Calculated properties

Compound & Symmetry & Case & Functional & Remark & Result & observed \\
\hline
akimotoite (MgO$_{3}$Si) & R$\bar{3}$ & gold atom occupying a silicon lattice site (Au$_{\mathrm{Si}}$), 1 in 8 & HSE06 & - & unit-cell parameter a 4.805 angstrom; c-axis lattice parameter 13.62 angstrom; ⟨d$_{NN}$⟩ (dopant site, 6-fold coordination) 2.034 angstrom; relative change in volume per atom 3.807 % & - \\
PdAu5In2 & Pbam & - & HSEsol & - & near-Fermi-level density of states (DOS, window half-width ≈ 0.4 eV) 0.300 states/eV per atom & - \\
ZrNi4Cu & F-43m & Fe substituting for Ni, 1 in 16 & HSE12 & - & near-Fermi-level density of states (DOS, window half-width ≈ 0.4 eV) 0.297 states/eV per atom; spin polarisation of the electronic states near the Fermi level 9.06 %; net spin magnetization integrated over the cell 8.327 μ_B; maximum local spin moment 3.335 μ_B & - \\
CdZn2SSe2 & I-4m2 & Bi substituting for Se, 1 in 10 & r²SCAN & - & substitution energy 2.99 eV & - \\
Al$_{5}$CdGa$_{5}$O$_{16}$ & Cm & neutral vacancy on the oxygen sublattice (V$_{\mathrm{O}}$) (site 4 of 12), 27-atom cell & r²SCAN & - & average nearest-neighbor outward relaxation at the defect site -0.079 angstrom; maximum displacement of a host atom from its unrelaxed position 0.108 angstrom & - \\
NiPt3Ag5 & Imm2 & - & SevenNet-l3i5 (machine-learned potential) & - & atomic volume 16.5 Å³/atom & - \\
S$_{3}$Sc$_{2}$Y & P$\bar{3}$m1 & - & HSE12s & - & calculated E$_{g}$ 0.00 eV & - \\
S$_{10}$Sn$_{2}$Ti$_{2}$V & C2/m & sheet, 1 layer & r2SCAN+D3(BJ) & - & E$_{vac}$ − E$_{VBM}$ 6.49 eV & - \\
(010)-oriented AsIn$_{5}$NP$_{3}$ surface & Cm & 6.1 Å film & r²SCAN & - & CBM depth below vacuum 4.21 eV & - \\
CaAl2Si2-type As$_{2}$BaMg$_{2}$ & P$\bar{3}$m1 & - & r2SCAN+rVV10 & - & atomic volume 26.7 Å³/atom & - \\
AlC$_{2}$MoNb$_{2}$ & P3m1 & neutral molybdenum-on-aluminum antisite defect (Mo$_{\mathrm{Al}}$) (next to 6 Al, 3 Mo and 3 Nb), 48-atom cell & HSE06 & - & near-Fermi-level density of states (DOS, window half-width ≈ 0.4 eV) 0.317 states/eV per atom & - \\
(001)-oriented ordered Ge$_{0.4}$Si$_{0.6}$ surface & C2/c & 12.4 Å film, hydrogen-capped & PBEsol & - & E$_{vac}$ − E$_{VBM}$ 4.68 eV & - \\
SrPdCuGe2 & I-4m2 & (100) surface, 4.3 Å film & r²SCAN & - & near-Fermi-level density of states (DOS, window half-width ≈ 0.2 eV) 0.445 states/eV per atom & - \\
(001)-oriented O$_{4}$RbRe surface & I4$_{1}$/a & 13.0 Å film & AM05 & - & E$_{vac}$ − E$_{VBM}$ 7.31 eV & - \\
NbPd3Zn2 & P4/mmm & - & r2SCAN+rVV10 & - & atomic volume 14.5 Å³/atom & - \\
(010)-oriented GePt$_{2}$Si$_{2}$ surface & P2$_{1}$/m & 5.4 Å film & TM & - & near-Fermi-level density of states (DOS, window half-width ≈ 0.2 eV) 0.384 states/eV per atom & - \\
F$_{4}$Pt & I4$_{1}$md & - & SCAN+rVV10 & - & formation energy per atom -1.48 eV/atom & F4Pt (Fdd2): formation enthalpy = -681.2 kJ/mol (at 298 K, by solution calorimetry) \\
(100)-oriented AuPdV surface & I4mm & 11.0 Å film & r2SCAN+D3(BJ) & doubtful: it includes the strain energy of another functional's geometry & surface energy σ 2.19 J/m2 & - \\
ordered RbCl$_{0.8}$I$_{0.2}$ & I4/mmm & - & PBEsol & - & electron effective mass m* 0.41 m0 & - \\
As$_{2}$Mg$_{2}$Pd$_{3}$ & C2/m & neutral arsenic-on-magnesium antisite defect (As$_{\mathrm{Mg}}$), 28-atom cell & PBEsol & - & near-Fermi-level density of states (DOS, window half-width ≈ 0.4 eV) 0.389 states/eV per atom & - \\
WMo2Se4Te2 & Cm & - & PET-OMat-S+D3(BJ) (machine-learned potential) & - & atomic volume 21.3 Å³/atom & - \\
In$_{3}$Na & Pm$\bar{3}$m & neutral oxygen interstitial (O$_{\mathrm{i}}$), 32-atom cell & LDA & - & near-Fermi-level density of states (DOS, window half-width ≈ 0.4 eV) 0.394 states/eV per atom & - \\
Fe$_{2}$Pd$_{6}$V & Fmmm & - & MS0 & doubtful: it includes the strain energy of another functional's geometry & formation energy per atom -0.28 eV/atom & - \\
Li$_{2}$N$_{2}$U & P$\bar{3}$m1 & - & LDA & doubtful: it includes the strain energy of another functional's geometry & formation energy per atom -1.08 eV/atom & - \\